Calculated properties

At the GLLB-SC level, monoclinic GaAlO3 shows a calculated band gap of 5.77 eV. Experiment gives GaAlO3 (alloy, R-3c) a band gap of 6.45 eV (film, XPS energy-loss onset).

At the PBE level, a (100) slab of ScGaO3 [C2/m] (19.0 Å film) shows a calculated band gap of 3.42 eV.

At the PBEsol level, a (11-20) slab of ordered ZnSe0.5Te0.5 [P3m1] (4.1 Å film) shows a calculated band gap of 2.73 eV. In the lab, bulk ZnSe0.5Te0.5 (alloy, F-43m) shows a band gap of 2.12 eV.

According to HSE06@PBE, a (010) slab of ordered In0.75Ga0.25P0.5As0.5 [Cm] (6.2 Å film) has a calculated band gap of 1.01 eV.

According to r2SCAN, a (010) slab of Ta2CSe [Imm2] (6.4 Å film) has a calculated band gap of 0.00 eV.

At the HSE06 level, ordered CaHf0.75Zr0.25Te3 [P-1] shows a calculated band gap of 0.63 eV.

According to HSEsol, the (11-20) surface of Al2CS [R3m] (13.8 Å film) has a calculated band gap of 1.58 eV.

According to rev-vdW-DF2, a sheet of CoNiBr4 [C2/m] (2 layers) has a calculated band gap of 0.00 eV.

According to rev-vdW-DF2, a (10-10) slab of WN [P6_3mc] (7.6 Å film) has a calculated band gap of 0.00 eV.

At the r²SCAN+rVV10 level, a sheet of PbSn3O4 [Amm2] (2 layers) shows a calculated band gap of 1.29 eV.

According to rev-vdW-DF2, a sheet of rhombohedral CrCl3 [R-3] (2 layers) has a calculated band gap of 1.69 eV. Experimentally, CrCl3 (2D monolayer of edge-sharing CrCl6 octahedra, R-3) has a band gap of 2.68 eV (monolayer, film, 4.3 K, scanning tunnelling spectroscopy).

At the GLLB-SC level, zinc-blende BP [F-43m] shows a calculated band gap of 1.85 eV. When it is measured, the band gap is 2.0 eV (zinc blende).

At the LDA level, a (11-20) film of InGaNAs (about 7 Å thick (on the ordered crystal's own axes)) shows a calculated band gap of 0.22 eV.

At the HSE06 level, VCoSi [F-43m] (remark: doubtful: the run may have ended in a false, metastable or unconverged electronic or spin state) shows a calculated band gap of 1.44 eV.

At the GW (G0W0 from PBE) level, tetragonal SiS2 shows a calculated band gap of 4.64 eV.

At the HSE03 level, CeHfO4 [P4/mmm] shows a calculated band gap of 3.18 eV.

At the r2SCAN level, a (001) slab of TiSiO4 [P2_1] (4.8 Å film) shows a calculated band gap of 1.24 eV.

According to HSE06@PBE, the (010) surface of NaLiY2Se4 [C2/m] (8.1 Å film) has a calculated band gap of 3.06 eV.

According to PBEsol, a (11-20) slab of Pb4SnSe4Te [R3m] (6.5 Å film) has a calculated band gap of 0.40 eV. In the lab, bulk Pb4SnSe4Te (alloy, Fm-3m) shows a band gap of 0.14 eV (300 K, handbook value).

At the PBE level, ordered Ba0.5Sr0.5Zr0.5Ti0.5O3 [Pmm2] shows a calculated band gap of 2.41 eV.

According to optB88-vdW, CsK3Li2La2Cl12 [P-4m2] has a calculated band gap of 4.50 eV.

At the HSE06 level, BiSbS3 [C2/m] shows a calculated band gap of 1.62 eV.

At the HSE06@PBE level, ordered LiTa0.5Nb0.5O3 [R3] shows a calculated band gap of 5.44 eV.

According to LDA, a sheet of GeBiSbTe4 [R3m] (1 layer) has a calculated band gap of 0.20 eV. Measurements on bulk GeBiSbTe4 (trigonal, R-3m) find a band gap of 0.2 eV.

According to PBEsol, a (10-10) slab of CsCdBr3 [P6_3/mmc] (6.6 Å film) has a calculated band gap of 3.21 eV. In the lab, bulk CsCdBr3 (P63/mmc) shows an optical gap of 4.1 eV (experimental value quoted from earlier work).

According to HSE06@PBE, a sheet of ZrPCl [P3m1] (1 layer) has a calculated band gap of 2.89 eV.

According to HSE06@PBE, NbN [I4_1md] has a calculated band gap of 0.92 eV. Experimentally, NbN (δ, cubic, Fm-3m) has a band gap of 0 eV (a metal, no gap).

At the HSEsol level, a (100) slab of Ga3PAsSb [Imm2] (8.1 Å film) shows a calculated band gap of 1.23 eV.

According to LDA (VWN), a (001) slab of Nb3CN2 [Immm] (9.5 Å film) has a calculated band gap of 0.00 eV.

According to optB88-vdW, a (001) slab of Fe2CoPd [Cmcm] (6.1 Å film) has a calculated band gap of 0.00 eV.

According to HSE06@PBE, a (110) slab of clausthalite (PbSe) (8.7 Å film) has a calculated band gap of 1.50 eV. Measurements on bulk PbSe (halite, Fm-3m) find a band gap of 0.27 eV.

According to optB86b-vdW, TaCrN2 [P3m1] has a calculated band gap of 0.00 eV.